| formula | space group | system | theory | remark | result | lab value |
|---|---|---|---|---|---|---|
| Mo2Re2S5Se3 | No. 6 | +0.8% [010] uniaxial strain | PBE+D3(BJ) | - | N(E) within ~0.4 eV of EF 0.441 states/eV per atom; E_strain 0.567 meV per atom; applied uniaxial stress (σ > 0 for tension) 1.148 GPa | - |
| LaFe3Sn2 | No. 191 | +1.6% equibiaxial strain in (0001) | RPBE | - | N(E) within ~0.2 eV of EF 0.925 states/eV per atom; spin polarization P close to the Fermi level -16.15 %; maximum spin magnetic moment on a single atom 2.398 μB | - |
| ordered W0.5Mo0.5O3 | No. 74 | +1.5% axial strain along [010] at fixed cross-section | DFT (PBEsol) | - | computed band gap 0.17 eV | - |
| Cu2PN2Br | P-6m2 | - | SevenNet-l3i5 (machine-learned potential) | doubtful: it relaxed to a cell whose proportions differ from the given one's by over 8% | ΔHf 0.82 eV atom⁻¹ | - |
| W2MoReTe8 | Pm | +1.6% biaxial strain in the (001) plane | r2SCAN meta-GGA | - | N(E) within ~0.4 eV of EF 0.390 states/eV per atom | - |
| rhombohedral KNbO3 | R3m | - | SevenNet-l3i5+D3(BJ) (machine-learned potential) | - | mean atomic volume 13.4 A^3/atom | KNbO3 (P4mm): volume 12.98 Å³/atom (diffraction) |
| Nb6AlSiC4 | No. 187 | - | DFT (PBE) | - | ΔHf -0.61 eV atom⁻¹ | - |
| YLuPBi | No. 160 | - | DFT (PBE) | - | mean atomic volume 26.0 A^3/atom | - |
| BiSb3Se3Te3 | - | sheet, +2.4% biaxial strain in its plane | DFT (PBEsol) | - | electron effective mass 0.10 mₑ | - |
| Li2CoCl4 | Cmmm | +1.6% uniaxial strain along [100], other dimensions held | LDA+U | - | magnetization M 0.43 μB/atom | unstrained Li2CoCl4 (Cmmm): saturation moment per atom 0.34 μB (powder, in a saturating field, 2.5 K, SQUID magnetisation at 70 kOe) |
| ordered In0.5Ga0.5Se | No. 160 | - | PBE+D4 | - | mean atomic volume 26.6 A^3/atom | - |
| gallium(II) selenide | - | 2D slab | PBE+D3(BJ) | - | CBM depth below vacuum 4.04 eV | - |
| ordered Sn0.1Si0.9 | No. 82 | - | r2SCAN meta-GGA | - | hole effective mass mh* harmonically averaged over directions 0.212 mₑ | - |
| LiBaGaP2 | No. 119 | +2% axial strain along [001] at fixed cross-section | DFT (PBEsol) | - | electron effective mass 0.30 mₑ | - |
| ZrSeTe | No. 187 | +2% [11-20] uniaxial strain | DFT-LDA | - | mean atomic volume 26.5 A^3/atom | - |
| zinc blende Si0.5Ge0.5 | - | +1.5% (001) biaxial strain, out-of-plane dimension fixed | GW (G0W0@PBE) | - | computed smallest valence-to-conduction band gap at the same k-point 1.937 eV | - |
| W3S5Se | - | 2D slab, uniaxial strain of +0.75% parallel to the shortest primitive vector | GFN1-xTB (tight binding) | - | electron effective mass 0.40 mₑ | - |
| silver(I) carbonate | No. 12 | - | HSE06@PBE | - | computed smallest valence-to-conduction band gap at the same k-point 2.006 eV | - |
| PbSnP2 | No. 187 | - | PET-MAD-S 1.6 (machine-learned potential) | - | c11 54.37 GPa; c12 74.13 GPa; c13 17.20 GPa; c33 118.8 GPa; c44 29.68 GPa | - |
| InB5N6 | No. 38 | - | revPBE | doubtful | hole effective mass mh* harmonically averaged over directions 1.014 mₑ | - |
| zinc blende cobalt mononitride | - | -1.2% [111] uniaxial strain | DFT (PBE) | - | mean atomic volume 9.6 A^3/atom | - |
| Li2FeBO4 | No. 7 | - | PBE+U | - | maximum spin magnetic moment on a single atom 4.220 μB | - |
| ScZnInO4 | No. 160 | - | SevenNet-l3i5 (machine-learned potential) | without LO-TO splitting | highest optical phonon frequency at Γ 586 cm^-1 | - |
| Mg3Zn5S7Se | No. 156 | - | PET-OMat-S (machine-learned potential) | - | B0 61 GPa | - |